Calculated properties

Cd₂HgTe₃ in P3m1 | r²SCAN | calculated energy gap 0.40 eV
Er₂InTe in Cmcm | HSE06 (remark: 4f levels left out) | calculated energy gap 0.00 eV
CdLu₂S₄ in Fd3̄m | DD-r2SCANH with spin-orbit coupling | calculated energy gap 2.61 eV [measured: band gap 2.5 eV (powder, 300 K, optical)]
TiGe4O10 in P-1 | HSE06 | calculated energy gap 3.73 eV
Se₂Sn₃Te in P3̄m1 | HSE06 (remark: without spin-orbit coupling) | calculated energy gap 0.00 eV
Ba₇O₃₂Sn₁₂Zn in Cm | r2SCANh | calculated energy gap 3.33 eV
AlMg₃Pt₄ in P4/mmm | r²SCAN | calculated energy gap 0.00 eV
MgSSeZn in P3m1 | DD-RSH-CAM with spin-orbit coupling | calculated energy gap 3.76 eV